Simulation summary

TiInF₄ (#15) by r2SCAN+U -> atomic volume 15.2 A^3/atom
TaMg₂LaO₆ (#4) by DFT-r2SCAN -> density ρ 6.54 g/cm^3, decomposition energy ΔEd (compound minus competing phases) 78 meV/atom, crystal binding energy relative to isolated atoms 6.46 eV per atom
Hf₂O₃Se (#62) by r2SCAN+rVV10 -> density ρ 9.48 g/cm^3, decomposition energy ΔEd (compound minus competing phases) 73 meV/atom, crystal binding energy relative to isolated atoms 7.32 eV per atom
Ga₂OC₂N₄ (#147) by r2SCAN+rVV10 -> magnetic moment 0.00 μ_B/atom
TiCo2Be (Fm-3m) by DFT-r2SCAN -> formation enthalpy -0.35 eV per atom
GaLaO₂ (#166) by DFT-r2SCAN -> atomic volume 17.9 A^3/atom
GeSb₂Se₅ (#2) by HSE06+D3 -> formation enthalpy -0.28 eV per atom
Mn₁₁V₃Nb₄(10-13) slab (#164) by DFT-r2SCAN -> γ_surf 2.36 J/m²
Be₄MgCaP₄ (#164) by r2SCANh -> magnetic moment 0.00 μ_B/atom
Cu2PF (P6/mmm) by r2SCAN+rVV10 -> formation enthalpy -0.65 eV per atom
Fe₄BiAg₃O₁₂ (#204) by DFT-r2SCAN -> bulk modulus B0 194 GPa
TaFe₂Ca₂N₅ (#5) by DFT-r2SCAN -> formation enthalpy -0.85 eV per atom
CrVSiO5 (C2/c) by DFT-HSE06 -> HSE06 mean altermagnetic band splitting 0.072 eV
Sc₂BeSiN₄ (#4) by DFT-r2SCAN -> shear elastic modulus 94 GPa, E-modulus 239 GPa
In₂Mg₅Ba₄P₈ (#70) by HSEsol -> formation enthalpy -0.91 eV per atom
ScCsS₂ (#15) by DFT-HSE06 -> computed bandgap energy 3.58 eV
Ni₂Fe₁₀O₂₁Se₂ (#167) by r2SCAN+U+rVV10 -> density ρ 5.32 g/cm^3, decomposition energy ΔEd (compound minus competing phases) 83 meV/atom
Zr7B3 (R-3m) by DFT-r2SCAN -> density ρ 6.37 g/cm^3, decomposition energy ΔEd (compound minus competing phases) 17 meV/atom, crystal binding energy relative to isolated atoms 6.30 eV per atom, density of states at the Fermi level 0.50 per eV per atom
FeZnSe₂ (#2) by r2SCAN+rVV10 -> atomic volume 22.0 A^3/atom
MoTi₂C₃ (#62) by DFT-r2SCAN -> bulk modulus B0 285 GPa
InGe (#11) by DFT-r2SCAN -> density ρ 6.18 g/cm^3, crystal binding energy relative to isolated atoms 3.12 eV per atom, density of states at the Fermi level 0.25 per eV per atom
MnCo₂Si (#63) by DFT-r2SCAN -> formation enthalpy -0.43 eV per atom; vs experimental value: MnCo2Si (Fm-3m): formation enthalpy = -169.6 kJ/mol, or -0.4394 eV/atom (powder, 298 K, high-temperature direct synthesis calorimetry)
RuCu₂O₅ (#10) by DFT-HSE06 -> density ρ 6.32 g/cm^3
Zn₃Ba₂Se₅ (#139) by DFT-r2SCAN -> density ρ 4.59 g/cm^3, decomposition energy ΔEd (compound minus competing phases) 338 meV/atom, crystal binding energy relative to isolated atoms 3.24 eV per atom, density of states at the Fermi level 0.38 per eV per atom
ZrCr₂MgTe₅ (#31) by r2SCAN+rVV10 -> density ρ 6.06 g/cm^3, decomposition energy ΔEd (compound minus competing phases) 39 meV/atom, crystal binding energy relative to isolated atoms 3.81 eV per atom, density of states at the Fermi level 0.38 per eV per atom
Mo₂Te₃ (#2) by r2SCAN+rVV10 -> density ρ 7.25 g/cm^3, decomposition energy ΔEd (compound minus competing phases) 35 meV/atom, crystal binding energy relative to isolated atoms 4.16 eV per atom, density of states at the Fermi level 0.40 per eV per atom
NbFeTe₂ (#53), double counting: fixed, bands: r2scan, kelvin: 600 by r2SCAN+DMFT at 600 K with a fixed double counting, paramagnetic -> charge gap of the paramagnetic DMFT solution 0.0 eV, largest screened local moment along one axis from paramagnetic DMFT 1.34 μB, largest instantaneous local magnetic moment along one axis from DMFT 2.12 μB
Ba4Mo2ReO12 (R-3m) by r2SCAN+U -> density ρ 6.78 g/cm^3
NiFe₂Sb₂ (#187) by DFT-r2SCAN -> density ρ 8.30 g/cm^3, crystal binding energy relative to isolated atoms 3.74 eV per atom, density of states at the Fermi level 0.476 per eV per atom
Ni₄AgO₅ (#12) by r2SCAN+U -> formation enthalpy -1.01 eV per atom
SiO₂ (#40) by an optimally tuned hybrid -> computed bandgap energy 10.22 eV; vs experimental value: SiO2 (amorphous, fused silica): band gap = 9.0 eV (298 K)
Be₃CuNiCo₂ (#107) by DFT-r2SCAN -> shear elastic modulus 97 GPa, E-modulus 245 GPa